Computed values

When Ta₂GaC (space group R3m, No. 160) is calculated with HSE06 (remark: without LO-TO splitting), the ω_max(Γ) is 685 cm^-1.

When ordered Ba₀.₅Ca₀.₅InAlTe₄ (space group P422, No. 89) is calculated with r2SCAN (remark: without LO-TO splitting), the ω_max(Γ) is 323 cm^-1.

We ran r2SCAN on TlPS2Se2 (space group P1) (on the lattice of InPS2Se2) (remark: without LO-TO splitting) and found that its ω_max(Γ) is 533 cm^-1.

When Rh₄NiPtAl₆ (space group I4/mmm, No. 139) is calculated with HSE06 (remark: without LO-TO splitting), the ω_max(Γ) is 376 cm^-1.

When ordered Hg₀.₅Cd₀.₅C₂N₂S₂ (space group I4̄, No. 82) is calculated with PBEsol (remark: without LO-TO splitting), the ω_max(Γ) is 2163 cm^-1. Experimentally, it has a highest zone-centre phonon of 2120 cm⁻¹ (FTIR absorption).

When LuScB₂O₆ (space group R3̄, No. 148) (-0.5% uniaxial strain along [0001]) is calculated with PBEsol (remark: without LO-TO splitting), the ω_max(Γ) is 1228 cm^-1.

We ran PBEsol on Mo₃VSi₄ (space group Pmmm, No. 47) (remark: without LO-TO splitting) and found that its ω_max(Γ) is 413 cm^-1.

When BiSb₃Se₆ (space group Pm, No. 6) is calculated with rVV10 (remark: without LO-TO splitting), the ω_max(Γ) is 187 cm^-1.

We ran vdW-DF2 on PtAg₃ (space group Pm3̄m, No. 221) (+2% uniaxial strain along [001]) (remark: without LO-TO splitting) and found that its ω_max(Γ) is 141 cm^-1.

When Ga5AlP2Sb4 (space group P3m1) is calculated with HSE06 (remark: without LO-TO splitting), the ω_max(Γ) is 360 cm^-1.

When RbHS (space group R3m) (at 3 GPa) is calculated with r²SCAN+D3(BJ) (remark: without LO-TO splitting), the ω_max(Γ) is 2714 cm^-1.

We ran PET-MAD-S 1.6 (machine-learned potential) on NbPt (space group Amm2, No. 38) (+1% uniaxial strain along [001]) (remark: without LO-TO splitting) and found that its ω_max(Γ) is 213 cm^-1.